[r2SCAN] magnesium aluminum vanadium oxide Mg2AlVO6 (R3) (remark: without LO-TO splitting): highest optical phonon frequency at Γ = 803 cm-1
[PBEsol+U] strontium vanadium oxide SrV3O7 (Pnma) (remark: without LO-TO splitting): highest optical phonon frequency at Γ = 1047 cm-1
[r2SCAN] lanthanum titanium oxide La2Ti4O11 (C2/c) (remark: without LO-TO splitting): highest optical phonon frequency at Γ = 813 cm-1
[r2SCAN] Cu2CdSiSe2S2 (Fmm2) (remark: without LO-TO splitting): highest optical phonon frequency at Γ = 463 cm-1
[r2SCAN] intermetallic Hf2Pd2GaBi (I-42d) (remark: without LO-TO splitting): highest optical phonon frequency at Γ = 200 cm-1
[r2SCAN+U] β-cobaltous sulfate (remark: without LO-TO splitting): highest optical phonon frequency at Γ = 1215 cm-1
[r2SCAN+rVV10] PdTeO3 (P21/m) (remark: without LO-TO splitting): highest optical phonon frequency at Γ = 702 cm-1
[r2SCAN+rVV10] Sr4As2Te (Fd-3m) (remark: without LO-TO splitting): highest optical phonon frequency at Γ = 183 cm-1
[r2SCAN+U] magnesium manganese iron oxide Mg14MnFeO16 (Pmmm) (remark: without LO-TO splitting): highest optical phonon frequency at Γ = 629 cm-1
[r2SCAN+rVV10] CrTeSe4 (C2/m) (remark: without LO-TO splitting): highest optical phonon frequency at Γ = 278 cm-1
[r2SCAN+rVV10] dipotassium disulfide (P-62m) (remark: without LO-TO splitting): highest optical phonon frequency at Γ = 483 cm-1
[r2SCAN] CuMo2SbO8 (C2/c) (remark: without LO-TO splitting): highest optical phonon frequency at Γ = 880 cm-1
[r2SCAN] LTP (R-3c) (remark: without LO-TO splitting): highest optical phonon frequency at Γ = 1217 cm-1
[r2SCAN] titanium chromium arsenide TiCrAs (P-62m) (remark: without LO-TO splitting): highest optical phonon frequency at Γ = 323 cm-1
[r2SCAN] SrRhF6 (P-1) (remark: without LO-TO splitting): highest optical phonon frequency at Γ = 608 cm-1
[r2SCAN] Na2PtTeO6 (P-31c) (remark: without LO-TO splitting): highest optical phonon frequency at Γ = 668 cm-1
[r2SCAN] barium niobium gallium silicate (P321) (remark: without LO-TO splitting): highest optical phonon frequency at Γ = 998 cm-1
[r2SCAN] AgCuAs2O6 (C2/c) (remark: without LO-TO splitting): highest optical phonon frequency at Γ = 886 cm-1
[r2SCAN] AgHgPS4 (Pc) (remark: without LO-TO splitting): highest optical phonon frequency at Γ = 539 cm-1
[r2SCAN] lammerite (copper(II) orthoarsenate) (remark: without LO-TO splitting): highest optical phonon frequency at Γ = 838 cm-1
[r2SCAN] AgHf2TeO8 (Cmmm) (remark: without LO-TO splitting): highest optical phonon frequency at Γ = 810 cm-1
[r2SCAN] yttrium copper tungsten oxide YCuW2O8 (P2/c) (remark: without LO-TO splitting): highest optical phonon frequency at Γ = 884 cm-1
[r2SCAN+rVV10] SrGe2S5 (Fd-3m) (remark: has imaginary modes; without LO-TO splitting): highest optical phonon frequency at Γ = 479 cm-1
[r2SCAN+U] dititanium trisulfate (P-1) (remark: without LO-TO splitting): highest optical phonon frequency at Γ = 1268 cm-1
[r2SCAN+rVV10] In2AsP (I-42d) (remark: without LO-TO splitting): highest optical phonon frequency at Γ = 324 cm-1
[r2SCAN+U] SrCoAs2O7 (P21/c) (remark: without LO-TO splitting): highest optical phonon frequency at Γ = 901 cm-1
[r2SCAN] C14 Laves phase ThTc2 (remark: without LO-TO splitting): highest optical phonon frequency at Γ = 256 cm-1
[r2SCAN+rVV10] (C10H10N2I)(PF6) (C2/m) (remark: has imaginary modes; without LO-TO splitting): highest optical phonon frequency at Γ = 3233 cm-1
[r2SCAN+rVV10] chromium thiobromide (Pmmn) (remark: without LO-TO splitting): highest optical phonon frequency at Γ = 362 cm-1; vs measured: highest zone-centre phonon = 367.5 cm⁻¹ (orthorhombic layered, single crystal, Raman scattering)
[r2SCAN+U] CrTiSnO6 (P42nm) (remark: has imaginary modes; without LO-TO splitting): highest optical phonon frequency at Γ = 792 cm-1
[r2SCAN+U] manganese chromium oxide Mn3CrO6 (R-3) (remark: without LO-TO splitting): highest optical phonon frequency at Γ = 657 cm-1
[r2SCAN] thortveitite (Sc2Si2O7) (C2/m) (remark: without LO-TO splitting): highest optical phonon frequency at Γ = 1159 cm-1